First-principles data

| Compound | Symmetry | Theory | Result | experiment |
|---|---|---|---|---|
| Na | Im-3m | PET-OMat-S (machine-learned potential) | isotropic shear modulus μ (Hill approximation) 2.63 GPa; isotropic Young's modulus in the Voigt–Reuss–Hill (VRH) scheme 7.10 GPa; elastic stiffness constant C11 8.94 GPa; elastic stiffness constant C12 7.43 GPa; elastic stiffness constant C44 5.63 GPa; polycrystalline Poisson's ratio ν (Hill average) 0.351 | shear modulus = 1.7 GPa (295 K, acoustic), Young's modulus = 3.9 GPa (polycrystal, 295 K, nanoindentation), C11 = 7.59 GPa (bcc), C12 = 6.2 GPa (single crystal, 298 K, adiabatic), C44 = 4.2 GPa (300 K), Poisson's ratio = 0.32 (polycrystal) |
| C1 Ge1 Sn8 | Imm2, no. 44 | MACE-MPA-0 (machine-learned potential) | isotropic shear modulus μ (Hill approximation) 15.60 GPa; isotropic Young's modulus in the Voigt–Reuss–Hill (VRH) scheme 42.61 GPa | - |
| Cu2 Pb1 | I4/mmm, no. 139 | EAM (force field) | isotropic shear modulus μ (Hill approximation) 22.47 GPa; isotropic Young's modulus in the Voigt–Reuss–Hill (VRH) scheme 61.91 GPa; elastic stiffness constant C11 107.7 GPa; elastic stiffness constant C12 72.23 GPa; elastic stiffness constant C13 73.44 GPa; elastic stiffness constant C33 106.0 GPa | - |
| wurtzite CdS | P63mc | PET-OMAD-S+D3(BJ) (machine-learned potential) | isotropic shear modulus μ (Hill approximation) 15.38 GPa; isotropic Young's modulus in the Voigt–Reuss–Hill (VRH) scheme 42.75 GPa; elastic stiffness constant C11 86.08 GPa; elastic stiffness constant C12 57.96 GPa; elastic stiffness constant C13 49.43 GPa; elastic stiffness constant C33 98.40 GPa | shear modulus = 15 GPa (hexagonal, 293 K, polycrystal average from single-crystal data), Young's modulus = 42 GPa, C11 = 85.65 GPa (hexagonal, single crystal, constant electric field), C12 = 52.1 GPa (hexagonal (6mm), single crystal), C13 = 51 GPa, C33 = 93.61 GPa (hexagonal, single crystal, 298 K) |